crystal, symmetry, system, measured, theory, remark, result
Be₅MgS₄Te₂, P3m1, -, -, LDA, -, calculated band gap 1.41 eV
LaPd4Zn, Cmmm, -3% biaxial strain in the (100) plane, -, PET-OMat-S (machine-learned potential), without LO-TO splitting, maximum zone-center phonon frequency (no LO-TO splitting) 259 1/cm
InB₄NAs₄, R3m, "(10-10) biaxial strain, ε = +2.4%", -, r²SCAN, -, unit-cell parameter c 43.17 Å; crystallographic density D_x 5.308 g/cm^3; average nearest-neighbor distance ⟨d_NN⟩ 1.990 Å; minimum first-shell distance around B 1.553 Å; longest B–neighbour distance in the first coordination sphere 2.119 Å; ε_⊥ (normal to the (10-10) plane) -0.804 %
BeZn₃S₃Se, R3m, -, -, r²SCAN, -, static dielectric constant ε_0 8.6
PbSe₂ (lead diselenide), Pa-3, with the lattice vectors of PbS₂, -, optB88-vdW, doubtful, D(E) averaged from about 0.4 eV below to about 0.4 eV above E_F 0.441 states/eV per atom
Ca4Cd2SbAsBi2, Cm, -, -, PET-MAD-S 1.6 (machine-learned potential), -, lowest optical-branch frequency at the BZ center (negative for an imaginary mode) 45.40 1/cm
rhombohedral LAO, R-3c, "(0001) biaxial strain, ε = -3%", "unstrained LaAlO3 (R-3c): refractive index 2 (single crystal, at 611 nm); unstrained LaAlO3 (perovskite, R-3c): electronic permittivity 4.51 (single crystal, FTIR reflectivity with factorized TO-LO fit)", SG4, -, lowest optical-branch frequency at the BZ center (negative for an imaginary mode) -97.21 1/cm; ε_∞ (isotropic average) 4.842; directionally averaged long-wavelength refractive index 2.200; optical anisotropy Δn (n_e − n_o) -0.004
MgO (magnesia), -, "ε = +2% along [001], all other strain components zero", -, optPBE-vdW, -, energy relative to the unstrained structure 2.921 meV atom⁻¹; tension-positive uniaxial stress 5.049 GPa
Al₂CO (aluminum monoxycarbide), I-42d, -, "Al2CO (wurtzite, P63mc): density 3.09 g/cm³ (X-ray density)", r²SCAN, -, a 4.409 Å; unit-cell parameter c 9.172 Å; crystallographic density D_x 3.054 g/cm^3; average nearest-neighbor distance ⟨d_NN⟩ 1.922 Å; minimum first-shell distance around Al 1.909 Å; longest Al–neighbour distance in the first coordination sphere 1.962 Å
CsK₂TlCl₄, P2/m, -, -, B3PW91, -, calculated band gap 5.55 eV
In₃SbTe₂ (IST), Immm, under 2 GPa, -, r²SCAN, -, longest In–neighbour distance in the first coordination sphere 3.098 Å; (V − V_0)/V_0 -3.610 %
Hg₄SSe₂Te, I-42m, -, -, GGA-PBEsol, -, Voigt–Reuss–Hill shear modulus 14.45 GPa; aggregate Young's modulus Y (VRH) 39.58 GPa; elastic stiffness constant C11 61.29 GPa; elastic stiffness constant C12 45.45 GPa; elastic stiffness constant C13 45.58 GPa; elastic stiffness constant C33 60.79 GPa
AlNbO4, Cmmm, -, -, HSE, -, lowest optical-branch frequency at the BZ center (negative for an imaginary mode) -61.65 1/cm
Gd2MnNi2, Immm, -, -, GGA-PBEsol, -, ΔH_f -0.24 eV per atom
TaMo2, Fd-3m, -, -, PET-MAD-S 1.6 (machine-learned potential), without LO-TO splitting, maximum zone-center phonon frequency (no LO-TO splitting) 411 1/cm
La₇Al, Fm-3m, with the lattice vectors of La₇In, -, LAK, -, D(E) averaged from about 0.2 eV below to about 0.2 eV above E_F 1.366 states/eV per atom
Zr₂W₃Al, R-3m, -, -, GGA-PBEsol, -, lowest optical-branch frequency at the BZ center (negative for an imaginary mode) 111.9 1/cm; phonon resistivity ρ_ph perpendicular to c at T = 300 K 24.04 μΩ·cm; c-axis electron-phonon resistivity at 300 K 33.89 μΩ·cm; total EPC strength λ 0.530; electronic MFP λ_e (T = 300 K) 3.881 nm
Zn7S2Te5, R3m, -, -, r²SCAN+rVV10, -, mean atomic volume 25.5 Å3/atom
Pt₃Ag₂Cu, P-3m1, +2% strain applied along the [11-20] axis, -, r²SCAN+SOC, -, D(E) averaged from about 0.2 eV below to about 0.2 eV above E_F 0.415 states/eV per atom
InSi₃C₃N, Pm, -, -, HSE, -, "calculated direct gap E_g,dir 3.592 eV"
CuO₂F₆, P-1, under 1 GPa, -, rVV10, -, D(E) averaged from about 0.2 eV below to about 0.2 eV above E_F 0.384 states/eV per atom; spin polarization around the Fermi energy 63.33 %; highest spin magnetic moment among all atomic sites 0.215 μ_B
CuBi2MnO6, C2/m, -, -, HISS, not the ground state, directionally averaged hole effective mass (harmonic mean) 1.047 m_e; highest spin magnetic moment among all atomic sites 2.782 μ_B
NbCr₂C₂, R-3m, -, -, GGA-PBEsol, -, ΔH_f -0.22 eV per atom
BaCaBiBr, R-3m, -, -, GGA-PBEsol, -, directionally averaged long-wavelength refractive index 2.520
MgCu₂SiS₄, Pmn2₁, -, "a = 7.563, b = 6.448, c = 6.179 Å (single crystal, single-crystal X-ray diffraction, on the paper's own axes), density 3.392 g/cm³ (orthorhombic, from X-ray cell)", HSE, -, a 7.570 Å; unit-cell parameter b 6.470 Å; unit-cell parameter c 6.198 Å; crystallographic density D_x 3.366 g/cm^3; average nearest-neighbor distance ⟨d_NN⟩ 2.219 Å; average distance between Mg and its 4 nearest neighbours 2.465 Å
ScIn₂N₃, P3m1, -, -, LAK, -, calculated band gap 1.29 eV
LiAgBiAsO₆, R3, -, -, HSE, -, mean atomic volume 13.3 Å3/atom
SnPbGe₃Si₃, Pm, -, -, r²SCAN, -, ΔH_f 0.16 eV per atom
TiTe₂ (titanium ditelluride), R3m, -, -, MS0, -, D(E) averaged from about 0.2 eV below to about 0.2 eV above E_F 0.400 states/eV per atom; Fermi velocity averaged over the Fermi surface 2.343 10⁵ m/s
α-tantalum hemicarbide, -, -, -, r²SCAN-L, -, D(E) averaged from about 0.2 eV below to about 0.2 eV above E_F 0.247 states/eV per atom
CsKRb₂Mg₄As₄, I4mm, -, -, GGA-PBEsol, -, mean atomic volume 28.3 Å3/atom
AgIO₄ (silver metaperiodate), I4₁/a, -, -, GGA-PBEsol, -, elastic stiffness constant C33 65.39 GPa; elastic stiffness constant C44 9.52 GPa; ν_H 0.400; polycrystalline longitudinal sound velocity 3.516 km s⁻¹; transverse sound velocity v_t of the polycrystalline aggregate 1.438 km s⁻¹; Debye temperature derived from elastic moduli 203.2 K